Calculated properties

PET-MAD-S 1.6 (machine-learned potential) predicts that rhombohedral FrBiBr6 (R-3, no. 148) ((11-20) biaxial strain, ε = +1.5%) has an average volume per atom of 36.1 Å^3/atom. vdW-DF3-opt2 predicts that cubic HfAuZn2 (F-43m, no. 216) has a lowest zone-center optical phonon frequency (negative if imaginary) of 115.7 cm⁻¹. HSE12s predicts that LaRhP (I41md) has an average volume per atom of 20.2 Å^3/atom. HSE06+D3(BJ) gives monoclinic SnClBr3 (Cc, no. 9) (at the lattice parameters of PtClBr3) a calculated smallest direct gap of 2.556 eV. revTPSS gives cubic Zr3MnO (Pm-3m, no. 221) a heat of formation of -1.04 eV/atom. N12 predicts that tetragonal CaAuMnSi2 (I-4m2, no. 119) has a polycrystalline shear wave velocity of 2.800 km/s and a θD from the mean sound velocity of 361.6 K. r2SCAN+D4 gives tetragonal BeMgZn2S4 (P-42m, no. 111) an average volume per atom of 18.7 Å^3/atom. PBEsol predicts that PbSc2RuO6 (R3) (remark: without LO-TO splitting) has a top zone-centre optical mode of 618 cm⁻¹. r2SCAN+D3(BJ)-ATM gives tetragonal HfTa2W3C6 (P4/mmm, no. 123) an average volume per atom of 10.8 Å^3/atom. rVV10 predicts that trigonal ordered ZrPtSe3.5Te0.5 (P3m1, no. 156) (under uniaxial strain of +1.5% in the [1-100] direction) has a calculated electronic band gap of 0.00 eV. r2SCAN predicts that tetragonal ordered GaP0.2As0.8 (I-4m2, no. 119) ((001) biaxial strain, ε = -1.6%) (remark: without LO-TO splitting) has a top zone-centre optical mode of 367 cm⁻¹. HISS gives monoclinic TaVSi4 (Cm, no. 8) (at the lattice parameters of TaNbSi4) a calculated electronic band gap of 0.00 eV. AM05 predicts that rock-salt ZnO (Fm-3m, no. 225) has an average volume per atom of 9.7 Å^3/atom. In the lab, ZnO (P63mc) shows a volume of 11.90 Å³/atom (293 K, diffraction). r2SCAN predicts that Cs2GeCl5I (I4mm) (+1.5% biaxial strain in the (110) plane, other dimensions held) has a lowest zone-center optical phonon frequency (negative if imaginary) of 33.08 cm⁻¹, an ε∞ (isotropic average) of 2.953 and an orientationally averaged refractive index in the long-wavelength limit of 1.718. PBEsol gives monoclinic ordered PbGe0.5Si0.5O4 (C2/m, no. 12) a lowest zone-center optical phonon frequency (negative if imaginary) of 66.07 cm⁻¹. HSE06 predicts that monoclinic LiO8 (Cm, no. 8) (pressurized to 6 GPa) (remark: without LO-TO splitting) has a top zone-centre optical mode of 1638 cm⁻¹. HSE06 gives tetragonal GdSnAl3 (I4mm, no. 107) a heat of formation of -0.19 eV/atom. mTASK predicts that AgMg2GaS4 (I-42m) has a direction-averaged hole mass mh (harmonic mean) of 2.179 mₑ. LDA gives rhombohedral ScYS3 (R3c, no. 161) an average volume per atom of 21.8 Å^3/atom. r2SCAN gives rhombohedral BaB2SnO6 (R-3, no. 148) ((0001) biaxial strain, ε = -1.5%) a lattice constant a of 4.964 angstrom, a c lattice constant of 18.03 angstrom, a density ρ of 4.838 g/cm3, an avg. NN distance rNN of 1.573 angstrom, a shortest center-to-vertex distance in the Sn coordination polyhedron of 2.046 angstrom and a maximum first-shell Sn–neighbour separation r_max of 2.046 angstrom. WC predicts that tetragonal ordered Ga0.5Al0.5N (P-4m2, no. 115) ((001) biaxial strain, ε = -0.8%) has a calculated smallest direct gap of 2.866 eV. PBEsol gives rhombohedral SrAg2Ga (R-3m, no. 166) a density ρ of 6.538 g/cm3, an avg. NN distance rNN of 2.799 angstrom, a lattice constant a of 4.538 angstrom, a c lattice constant of 15.94 angstrom and an average distance from the Ag site to its 6 nearest neighbors of 2.747 angstrom. PBEsol gives hexagonal Ti2Si (P-62m, no. 189) an average volume per atom of 15.3 Å^3/atom. rVV10 gives rhombohedral CdCl2 (R-3m, no. 166) a highest Γ-point phonon frequency of the simulation cell of 232.9 cm⁻¹. PBE0 predicts that rhombohedral HgGeO3 (R-3c, no. 167) has a calculated electronic band gap of 2.41 eV. PBEsol gives PdSiGe (Pmn21) a lowest zone-center optical phonon frequency (negative if imaginary) of 55.99 cm⁻¹. LDA predicts that hexagonal MnCoGe ((10-10) biaxial strain, ε = +1.6%) has a total magnetic moment per atom of 1.07 μB/atom. In the lab, MnCoGe (hexagonal Ni2In-type, P63/mmc) shows a saturation moment per atom of 0.9267 μB (literature measurement). GFN1-xTB (tight binding) gives cubic Be4Te3O (P-43m, no. 215) an average volume per atom of 18.0 Å^3/atom. PBEsol predicts that cubic PdAg (Pm-3m, no. 221) has an average volume per atom of 15.6 Å^3/atom. vdW-DF-cx gives hexagonal RbZnAs (P6_3/mmc, no. 194) a K0 of 30 GPa. HSE06 predicts that triclinic MnCo2S4 (P-1, no. 2) (remark: not the ground state) has a calculated electronic band gap of 0.00 eV. MACE-MPA-0 (machine-learned potential) gives tetragonal In3BSb4 (I-42m, no. 121) a K0 of 48 GPa.